Computed values

With hybrid DFT (HSE06), we obtain for YFe6Ga6 in Immm an average DOS within approximately ±0.4 eV of the Fermi level of 0.335 states/eV per atom, a spin polarization ratio near the Fermi energy of -15.26 % and a largest single-site spin moment (m<sub>max</sub>) of 2.879 μB. Measurements on YFe6Ga6 (alloy, I4/mmm) find an ordered moment of 1.68 μB (for Fe, 15 K, neutron powder diffraction).
With PET-OMAD-S (machine-learned potential), we obtain for a (1 0 0)-oriented surface of TiSnSb in Fddd (8.2 Å film) a surface energy of 1.2 J/m².
With HLE17, we obtain for Ge substituting for B (site 1 of 2) in GaAlBP3 in P3m1 (1 in 6) a computed max. energy gap near E<sub>F</sub> of 0.767 eV and a computed HOMO-LUMO gap of 0.000 eV.
With DFT (r2SCAN), we obtain for Hg2SiS4 in I-42m an average volume per atom of 25 A^3/atom.
Calculations on the (11-20) surface of Ge2STe in R3m (8.0 Å film) with hybrid DFT (HSE06) yield a valence band maximum below the vacuum level of 5.1 eV.
With DFT-LDA, we obtain for a free-standing 2D crystal of ZrSe<sub>2</sub>I<sub>2</sub> in C2/m (4 layers) a valence band maximum below the vacuum level of 5.9 eV.
With DFT (PBEsol), we obtain for Gd2SCl4 in C2/c an average volume per atom of 23 A^3/atom.
With hybrid DFT (HSE06), we obtain for a free-standing 2D crystal of PbGeI<sub>4</sub> in C2/m (4 layers) (remark: doubtful: the result may have an error that comes from the set-up or the analysis) a m<sub>e</sub>* of 0.25 mₑ.